{"compound": "wurtzite SiC", "method": "PET-OMat-S+D3(BJ) (machine-learned potential)", "remark": "without LO-TO splitting", "top optical phonon [cm⁻¹]": 834, "experimental value": "SiC (3-layer polytype, F-43m): highest zone-centre phonon = 795 cm⁻¹ (Raman)"}
{"compound": "AuPt2Sc3", "space_group": "P-3m1", "method": "PBEsol", "volume [Å³ per atom]": 17.8}
{"compound": "δ-Ni2Al3", "system": "uniaxial strain ε = +2% along [0001]", "method": "PBEsol", "lattice constant a [Å]": 3.989, "lattice constant c [Å]": 4.957, "density [g/cm³]": 4.822, "mean distance to the nearest neighbour [Å]": 2.435, "shortest distance from Ni to its first shell of neighbours [Å]": 2.414, "longest distance from Ni to its first shell of neighbours [Å]": 2.721, "experimental value": "unstrained Ni2Al3 (hexagonal, P-3m1): density = 4.76 g/cm³; unstrained Ni2Al3 (D5_13, P-3m1): a = 4.03, c = 4.89 Å"}
{"compound": "zinc-blende HgSe", "space_group": "F-43m", "system": "at 4 GPa", "method": "MACE-MPA-0+D3(BJ) (machine-learned potential)", "volume [Å³ per atom]": 27.6, "experimental value": "HgSe (F-43m) at ambient pressure: volume = 27.98 Å³/atom (diffraction)"}
{"compound": "AlInP2", "space_group": "P3m1", "system": "(0001)-plane biaxial strain: -0.8%", "method": "PBEsol on HSE06 bands+SOC", "electron mobility at 300 K (mean over directions) [cm²/(V s)]": 170.6, "electron mobility at 300 K (in the strained plane, on average) [cm²/(V s)]": 166.1, "electron mobility at 300 K (normal to the strained plane) [cm²/(V s)]": 179.7, "hole mobility at 300 K (mean over directions) [cm²/(V s)]": 154.5, "hole mobility at 300 K (in the strained plane, on average) [cm²/(V s)]": 193.7, "hole mobility at 300 K (normal to the strained plane) [cm²/(V s)]": 76.01, "experimental value": "Al0.5In0.5P (alloy, F-43m): electron mobility = 400 cm²/(V s) (1e+17 carriers per cm³, 300 K, n-type, Se-doped)"}
{"compound": "3R-CaGe2", "method": "PET-OMAD-S (machine-learned potential)", "remark": "without LO-TO splitting", "top optical phonon [cm⁻¹]": 224}
{"compound": "NbHfSi", "space_group": "P3m1", "method": "r2SCAN", "elastic constant C13 [GPa]": 100.1, "elastic constant C33 [GPa]": 242.3, "elastic constant C44 [GPa]": 64.16, "Poisson's ratio (Hill average)": 0.334, "longitudinal speed of sound in a polycrystal [km/s]": 4.734, "transverse speed of sound in a polycrystal [km/s]": 2.363}
{"compound": "MoVTaP3", "space_group": "P-6", "method": "PBEsol", "resistivity times mean free path, ρλ (in the basal plane) [10⁻¹⁶ Ω m²]": 15.03, "resistivity times mean free path, ρλ (along c) [10⁻¹⁶ Ω m²]": 15.25, "Poisson's ratio (Hill average)": 0.237, "longitudinal speed of sound in a polycrystal [km/s]": 6.907, "transverse speed of sound in a polycrystal [km/s]": 4.056, "elastic Debye temperature [K]": 553.2}
{"compound": "CrB-type CaSi", "system": "(001) plane strained biaxially by +1.6%, remaining dimensions unchanged", "method": "PBEsol", "lowest optical phonon at the zone centre (negative if imaginary) [cm⁻¹]": 141.0, "electron-phonon coupling constant λ": 0.274, "electrons' mean free path at 300 K [nm]": 8.128}
{"compound": "Be2C", "space_group": "Fm-3m", "method": "PET-OMAD-S (machine-learned potential)", "shear modulus (Hill average) [GPa]": 216.5, "Young's modulus (Hill average) [GPa]": 473.8, "elastic constant C11 [GPa]": 549.0, "elastic constant C12 [GPa]": 17.43, "elastic constant C44 [GPa]": 188.7, "Poisson's ratio (Hill average)": 0.094, "experimental value": "Young's modulus = 350 GPa, Poisson's ratio = 0.1 (ceramic, 298 K, hot pressed, 92% dense, 90-96% pure)"}
{"compound": "Al2NP", "space_group": "R-3m", "method": "LDA", "volume [Å³ per atom]": 11.6}
{"compound": "ScAlN2", "space_group": "R-3m", "method": "PBEsol", "hole mass (harmonic mean over directions) [m_e]": 0.475}
{"compound": "CaZnO2", "space_group": "I41/amd", "method": "r2SCAN", "energy of formation [eV per atom]": -2.37}
{"compound": "B1 LiBr", "method": "PBE", "volume [Å³ per atom]": 20.9, "experimental value": "volume = 20.81 Å³/atom (diffraction)"}
{"compound": "Al3PAs2", "space_group": "I-4m2", "method": "PET-OMAD-S (machine-learned potential)", "energy of formation [eV per atom]": -0.47}
{"compound": "hexagonal close-packed Na", "method": "PBEsol", "bulk modulus [GPa]": 8, "experimental value": "Na (Im-3m): bulk modulus = 6.42 GPa"}